1. ilmenite-type MgSnO3 in R-3: Boltzmann equation in r²SCAN wave-like tunneling fraction of the lattice thermal conductivity at 300 K from the Boltzmann transport equation with r2SCAN 2.05 %, lattice thermal conductivity anisotropy ratio κ_max/κ_min at 300 K (BTE, r2SCAN) 1.07, smallest principal value of the lattice thermal conductivity tensor at 300 K from the Boltzmann transport equation with r²SCAN 13.12 W/(m·K), r2SCAN Boltzmann-equation mean phonon linewidth relative to frequency at 300 K 1.25 %, BTE-calculated mean phonon thermal conductivity κ_ph at 300 K using the r²SCAN functional 13.76 W/(m·K), r2SCAN orientationally averaged lattice thermal conductivity κ_lat for 20 nm grains at 300 K 4.07 W/(m·K) [experiment: MgSnO3 (phase not stated): thermal conductivity 0.0808 W/(cm K), or 8.08 W/(m K) (321.7 K, bulk density 5.18 g/cm3, water absorption 0.26%)]
2. Ga2SiTe in I-42d: Boltzmann equation in r²SCAN wave-like tunneling fraction of the lattice thermal conductivity at 300 K from the Boltzmann transport equation with r2SCAN 0.96 %, lattice thermal conductivity anisotropy ratio κ_max/κ_min at 300 K (BTE, r2SCAN) 1.13, smallest principal value of the lattice thermal conductivity tensor at 300 K from the Boltzmann transport equation with r²SCAN 10.91 W/(m·K), r2SCAN Boltzmann-equation mean phonon linewidth relative to frequency at 300 K 0.58 %, κ_l,avg at T = 300 K (r²SCAN) 11.84 W/(m·K)
3. calcite-type scandium orthoborate: Boltzmann equation in r²SCAN wave-like tunneling fraction of the lattice thermal conductivity at 300 K from the Boltzmann transport equation with r2SCAN 2.29 %, lattice thermal conductivity anisotropy ratio κ_max/κ_min at 300 K (BTE, r2SCAN) 1.07, smallest principal value of the lattice thermal conductivity tensor at 300 K from the Boltzmann transport equation with r²SCAN 17.13 W/(m·K), average frequency-normalised phonon broadening at 300 K at the r2SCAN level 1.1 %, BTE-calculated mean phonon thermal conductivity κ_ph at 300 K using the r²SCAN functional 17.94 W/(m·K) [experiment: thermal conductivity 23 W/(m K) (along c, 300 K, absolute steady-state longitudinal heat flow)]
4. Li₂CdO₂ (lithium cadmium oxide) in No. 164: Boltzmann equation in r²SCAN wave-like tunneling fraction of the lattice thermal conductivity at 300 K from the Boltzmann transport equation with r2SCAN 5.64 %, lattice thermal conductivity anisotropy ratio κ_max/κ_min at 300 K (BTE, r2SCAN) 1.31, smallest principal value of the lattice thermal conductivity tensor at 300 K from the Boltzmann transport equation with r²SCAN 5.46 W/(m·K), r2SCAN Boltzmann-equation mean phonon linewidth relative to frequency at 300 K 3.63 %, κ_l,avg at T = 300 K (r²SCAN) 6.59 W/(m·K)
5. W₂SeS₃ in No. 156: Boltzmann equation in r²SCAN+rVV10 wave-like tunneling fraction of the lattice thermal conductivity at 300 K from the Boltzmann transport equation with r2SCAN 0.03 %, lattice thermal conductivity anisotropy ratio κ_max/κ_min at 300 K (BTE, r2SCAN) 74.30, lowest directional κ_L at 300 K (r2SCAN+vdW) 1.75 W/(m·K), average frequency-normalised phonon broadening at 300 K from r2SCAN including dispersion interactions 0.2 %, BTE-calculated mean phonon thermal conductivity κ_ph at 300 K using the r²SCAN functional 87.31 W/(m·K)
6. olivine-type CaYGaO4 in Pnma: Boltzmann equation in r²SCAN wave-like tunneling fraction of the lattice thermal conductivity at 300 K from the Boltzmann transport equation with r2SCAN 4.57 %, r2SCAN Boltzmann-equation mean phonon linewidth relative to frequency at 300 K 1.47 %
7. KBa2LaF8 in I4/mmm: Boltzmann equation in r²SCAN wave-like tunneling fraction of the lattice thermal conductivity at 300 K from the Boltzmann transport equation with r2SCAN 7.00 %, lattice thermal conductivity anisotropy ratio κ_max/κ_min at 300 K (BTE, r2SCAN) 1.35, smallest principal value of the lattice thermal conductivity tensor at 300 K from the Boltzmann transport equation with r²SCAN 3.05 W/(m·K), r2SCAN Boltzmann-equation mean phonon linewidth relative to frequency at 300 K 3.40 %, κ_l,avg at T = 300 K (r²SCAN) 3.41 W/(m·K)
8. CdZn₄Te₅ (cadmium zinc telluride) in No. 156: Boltzmann equation in r²SCAN+rVV10 wave-like tunneling fraction of the lattice thermal conductivity at 300 K from the Boltzmann transport equation with r2SCAN 2.51 %, lattice thermal conductivity anisotropy ratio κ_max/κ_min at 300 K (BTE, r2SCAN) 1.75, smallest principal value of the lattice thermal conductivity tensor at 300 K from the Boltzmann transport equation with r²SCAN 3.95 W/(m·K), r2SCAN Boltzmann-equation mean phonon linewidth relative to frequency at 300 K 1.34 %, BTE-calculated mean phonon thermal conductivity κ_ph at 300 K using the r²SCAN functional 5.92 W/(m·K)
9. double perovskite neodymium magnesium titanate: Boltzmann equation in r²SCAN wave-like tunneling fraction of the lattice thermal conductivity at 300 K from the Boltzmann transport equation with r2SCAN 8.92 %, lattice thermal conductivity anisotropy ratio κ_max/κ_min at 300 K (BTE, r2SCAN) 1.32, smallest principal value of the lattice thermal conductivity tensor at 300 K from the Boltzmann transport equation with r²SCAN 4.76 W/(m·K), r2SCAN Boltzmann-equation mean phonon linewidth relative to frequency at 300 K 2.58 %, κ_l,avg at T = 300 K (r²SCAN) 5.65 W/(m·K)
10. Zn₅Se₄S in No. 160: Boltzmann equation in r²SCAN+rVV10 wave-like tunneling fraction of the lattice thermal conductivity at 300 K from the Boltzmann transport equation with r2SCAN 1.00 %, lattice thermal conductivity anisotropy ratio κ_max/κ_min at 300 K (BTE, r2SCAN) 1.16, smallest principal value of the lattice thermal conductivity tensor at 300 K from the Boltzmann transport equation with r²SCAN 13.68 W/(m·K), r2SCAN Boltzmann-equation mean phonon linewidth relative to frequency at 300 K 1.40 %, BTE-calculated mean phonon thermal conductivity κ_ph at 300 K using the r²SCAN functional 15.19 W/(m·K)
11. Mg2HgCdSe4 in I-42m: Boltzmann equation in r²SCAN wave-like tunneling fraction of the lattice thermal conductivity at 300 K from the Boltzmann transport equation with r2SCAN 4.44 %, lattice thermal conductivity anisotropy ratio κ_max/κ_min at 300 K (BTE, r2SCAN) 1.68, smallest principal value of the lattice thermal conductivity tensor at 300 K from the Boltzmann transport equation with r²SCAN 1.50 W/(m·K), r2SCAN Boltzmann-equation mean phonon linewidth relative to frequency at 300 K 2.25 %, κ_l,avg at T = 300 K (r²SCAN) 2.19 W/(m·K)
12. LaWN3 in R3c: Boltzmann equation in r²SCAN wave-like tunneling fraction of the lattice thermal conductivity at 300 K from the Boltzmann transport equation with r2SCAN 6.54 %, lattice thermal conductivity anisotropy ratio κ_max/κ_min at 300 K (BTE, r2SCAN) 1.13, smallest principal value of the lattice thermal conductivity tensor at 300 K from the Boltzmann transport equation with r²SCAN 6.92 W/(m·K), r2SCAN Boltzmann-equation mean phonon linewidth relative to frequency at 300 K 1.85 %, BTE-calculated mean phonon thermal conductivity κ_ph at 300 K using the r²SCAN functional 7.51 W/(m·K)
13. Ba2EuNbO6 in C2/m: Boltzmann equation in r²SCAN wave-like tunneling fraction of the lattice thermal conductivity at 300 K from the Boltzmann transport equation with r2SCAN 35.83 %, average frequency-normalised phonon broadening at 300 K at the r2SCAN level 6.4 %
14. Ba₂GaGeP in No. 11: Boltzmann equation in r²SCAN wave-like tunneling fraction of the lattice thermal conductivity at 300 K from the Boltzmann transport equation with r2SCAN 4.20 %, lattice thermal conductivity anisotropy ratio κ_max/κ_min at 300 K (BTE, r2SCAN) 3.01, smallest principal value of the lattice thermal conductivity tensor at 300 K from the Boltzmann transport equation with r²SCAN 1.12 W/(m·K), r2SCAN Boltzmann-equation mean phonon linewidth relative to frequency at 300 K 1.67 %, BTE-calculated mean phonon thermal conductivity κ_ph at 300 K using the r²SCAN functional 1.96 W/(m·K)
15. AlSiS in No. 166: Boltzmann equation in r²SCAN+rVV10 wave-like tunneling fraction of the lattice thermal conductivity at 300 K from the Boltzmann transport equation with r2SCAN 0.30 %, lattice thermal conductivity anisotropy ratio κ_max/κ_min at 300 K (BTE, r2SCAN) 12.68, smallest principal value of the lattice thermal conductivity tensor at 300 K from the Boltzmann transport equation with r²SCAN 3.30 W/(m·K), r2SCAN Boltzmann-equation mean phonon linewidth relative to frequency at 300 K 0.52 %, BTE-calculated mean phonon thermal conductivity κ_ph at 300 K using the r²SCAN functional 29.01 W/(m·K)
16. ZnGa2GeN4 in I-42m: Boltzmann equation in r²SCAN wave-like tunneling fraction of the lattice thermal conductivity at 300 K from the Boltzmann transport equation with r2SCAN 0.22 %, lattice thermal conductivity anisotropy ratio κ_max/κ_min at 300 K (BTE, r2SCAN) 1.05, smallest principal value of the lattice thermal conductivity tensor at 300 K from the Boltzmann transport equation with r²SCAN 84.78 W/(m·K), r2SCAN Boltzmann-equation mean phonon linewidth relative to frequency at 300 K 0.39 %, BTE-calculated mean phonon thermal conductivity κ_ph at 300 K using the r²SCAN functional 86.11 W/(m·K), r2SCAN orientationally averaged lattice thermal conductivity κ_lat for 20 nm grains at 300 K 11.1 W/(m·K)